Simulation summary

PBE0 run on alpha-SnS (space group Pnma) (remark: of the electrons alone, at long wavelengths) finished: index of refraction (n) = 3.25, refractive index anisotropy (Δn) = 0.217; vs experiment: SnS (Pnma): refractive index 3.6 (single crystal, doped, infrared reflectivity)
RPBE run on Zr3Al (space group Pm-3m) finished: incompressibility = 95 GPa
PBE0 run on A15 V3Ge (space group Pm-3n) finished: cell volume per atom = 13.3 A^3/atom; vs experiment: volume 13.55 Å³/atom (diffraction)
revPBE run on alpha-calcium fluoride (remark: without LO-TO splitting) finished: ω_max(Γ) = 292 1/cm; vs experiment: highest zone-centre phonon 320 cm⁻¹ (fluorite, Raman spectroscopy)
LDA run on nickel orthosilicate spinel finished: spin moment per Ni atom = 1.48 Bohr magnetons; vs experiment: Ni2SiO4 (Pnma): ordered moment 2.08 μB (for Ni, 2 K, neutron powder diffraction)
AM05 run on δ-molybdenum mononitride (space group P63mc) finished: c33 = 802 GPa, c44 = 292 GPa, c66 = 192 GPa
BEEF-vdW run on rocksalt vanadium nitride finished: lattice parameter a = 4.136 Å; vs experiment: a = 4.136 Å (293 K)
PBE0 run on Ba2ZnV2O8 (space group P21/c) finished: cell volume per atom = 15.3 A^3/atom; vs experiment: volume 15.12 Å³/atom (diffraction)
RPBE run on Li2SiO3 (lithium metasilicate) (space group Cmc21) finished: cell volume per atom = 10.6 A^3/atom; vs experiment: volume 9.83 Å³/atom (298 K, diffraction)
PBE0 run on orthorhombic bixbyite manganese(III) oxide (remark: in its own antiferromagnetic order) finished: net spin moment = 0.00 Bohr magnetons per atom
SCAN run on rocksalt hafnium carbide finished: c33 = 539 GPa, c44 = 182 GPa, c66 = 182 GPa; vs experiment: C44 180 GPa
BEEF-vdW run on tetragonal SrC2 (space group I4/mmm) finished: formation enthalpy = -0.14 eV/atom; vs experiment: formation enthalpy -75 kJ/mol (298 K)